Simulation summary

Calculations on W₁₃Ta₃ (space group #38) with DFT-r2SCAN yield a formation energy of -0.1 eV/atom.

With RPBE, we obtain for Ga₂V₅C₃(011̄2) surface (space group #166) (remark: on (01−12), next to V) a dissociative adsorption barrier of gas-phase NH₃ (RPBE) of 0.54 eV, a dissociation barrier of adsorbed NH₃ (RPBE) of 1.20 eV and a RPBE transition-state energy for NH₃ dissociation of 0.538 eV.

Calculations on interstitial As in In4Sn3O12 (space group P-1) with a hydrogen-like model (on r2SCAN's band mass) (remark: a hydrogen-like estimate) yield an E_C − E_D of 0.01 eV.

Calculations on Nb₃SiC (space group #63) with DFT-r2SCAN yield a formation energy of -0.7 eV/atom.

Calculations on Pt₈DyP₂ (space group #12) with DFT-r2SCAN yield a cell volume per atom of 16 Å³ per atom.

Calculations on AlErGeO₅ (space group #55) with DFT-HSE06 (remark: 4f levels left out) yield a theoretical minimum direct energy gap of 5.85 eV.

Calculations on Tl2Te3 (space group Cc) with r2SCAN+rVV10 yield a cell volume per atom of 35 Å³ per atom. Measurements on it find a volume of 32.91 Å³/atom (diffraction).

With DFT-r2SCAN, we obtain for Ge₂N₃H (space group #36) a magnetic moment of 0.0 μB per atom.